PET-MAD-S 1.6 (machine-learned potential) run on rutile SnO2 [P42/mnm], +1.5% biaxial strain in the (001) plane finished: average volume per atom = 12 Å3/atom [experiment: unstrained SnO2 (P42/mnm): volume 11.91 Å³/atom (diffraction)]
LDA run on SnSiNSb [P3m1], at 2 GPa finished: average volume per atom = 23 Å3/atom
PBE run on ZnReS4 [P2/m, no. 10] finished: average volume per atom = 18 Å3/atom
r2SCAN run on InGaAl2O6 [R3, no. 146], +2% axial strain in the [0001] direction finished: average volume per atom = 10 Å3/atom
PBEsol run on InAl3As4 [Cm, no. 8], -2% axial strain in the [001] direction finished: average volume per atom = 24 Å3/atom
PBEsol run on ZrTiN2 [P-6m2, no. 187], (0001) in-plane biaxial strain of +1.5% finished: average volume per atom = 11 Å3/atom
PBEsol run on Sn2CdSeTe2 [P3m1, no. 156] finished: average volume per atom = 28 Å3/atom
PBEsol run on zinc silicate-II, +2.4% axial strain in the [001] direction finished: average volume per atom = 11 Å3/atom [experiment: unstrained Zn2SiO4 (R-3): volume 12.46 Å³/atom (diffraction)]
SevenNet-l3i5 (machine-learned potential) run on Na7LiB4O10 [P1] finished: average volume per atom = 12 Å3/atom
LDA run on InAl2As3 [I-4m2] finished: average volume per atom = 24 Å3/atom
PBEsol run on zincblende gallium(III) nitride finished: average volume per atom = 11 Å3/atom [experiment: GaN (P63mc): volume 11.52 Å³/atom (diffraction)]
PBEsol run on Be2Cd2Se3Te [P3m1, no. 156] finished: average volume per atom = 24 Å3/atom
LDA run on orthorhombic tridymite (silicon dioxide) [C2221, no. 20], +2% axial strain in the [010] direction finished: average volume per atom = 13 Å3/atom [experiment: unstrained SiO2 (C2221): volume 15.08 Å³/atom (diffraction)]
AM05 run on smithsonite (zinc carbonate), -2.4% axial strain in the [0001] direction finished: average volume per atom = 9 Å3/atom [experiment: unstrained ZnCO3 (R-3c): volume 9.39 Å³/atom (diffraction)]
PBEsol run on MgB2HfO6 [R-3, no. 148] finished: average volume per atom = 10 Å3/atom
vdW-DF-cx run on ZrMn4Al8 [I4/mmm], at 6 GPa finished: average volume per atom = 14 Å3/atom
MEAM (force field) run on MnCo4Ni3 [P-4m2] finished: average volume per atom = 11 Å3/atom
PBE+D3(BJ) run on SnCuO2 [P4mm, no. 99] finished: average volume per atom = 15 Å3/atom
LDA run on molybdenum phosphide (MoP) [P63/mmc, no. 194] finished: average volume per atom = 14 Å3/atom [experiment: MoP (P-6m2): volume 14.35 Å³/atom (diffraction)]
GFN1-xTB (tight binding) run on InGaN2 [P63mc], at 2 GPa finished: average volume per atom = 14 Å3/atom
LDA run on chalcopyrite AGSe [I-42d, no. 122] finished: average volume per atom = 24 Å3/atom [experiment: volume 24.26 Å³/atom (diffraction)]
PBE run on WC-type MoN [P-6m2] finished: average volume per atom = 10 Å3/atom [experiment: MoN (P63mc): volume 10.01 Å³/atom (diffraction)]
LDA run on hexagonal GST-225 [P-3m1, no. 164], +2% axial strain in the [11-20] direction finished: average volume per atom = 28 Å3/atom
PET-OMat-S+D3(BJ) (machine-learned potential) run on MoWS4 [P-6m2, no. 187], (0001) in-plane biaxial strain of -1% finished: average volume per atom = 17 Å3/atom
optB88-vdW run on CoSb3 [Im-3] finished: average volume per atom = 25 Å3/atom [experiment: volume 23.69 Å³/atom (diffraction)]
PBE+D3(BJ) run on AgAu2Sn [F-43m, no. 216] finished: average volume per atom = 19 Å3/atom
PET-OMat-S (machine-learned potential) run on NbV2WSi8 [Pmmm, no. 47], under 8 GPa pressure finished: average volume per atom = 13 Å3/atom
PBEsol+D3 run on SnMgO2 [P4mm], at 4 GPa (remark: doubtful: it relaxed to a cell whose proportions differ from the given one's by over 8%) finished: average volume per atom = 15 Å3/atom
PBE run on face-centered cubic palladium finished: average volume per atom = 15 Å3/atom [experiment: volume 14.71 Å³/atom (diffraction)]
GFN1-xTB (tight binding) run on W2Mo2S5Se3 [P3m1] (remark: doubtful: it relaxed to a cell whose proportions differ from the given one's by over 8%) finished: average volume per atom = 18 Å3/atom
r2SCAN run on Ti4TaW3C4 [Cm], +1% biaxial strain in the (001) plane finished: average volume per atom = 13 Å3/atom
r2SCAN run on HfWN [P31m, no. 157], (11-20) in-plane biaxial strain of +0.8% finished: average volume per atom = 14 Å3/atom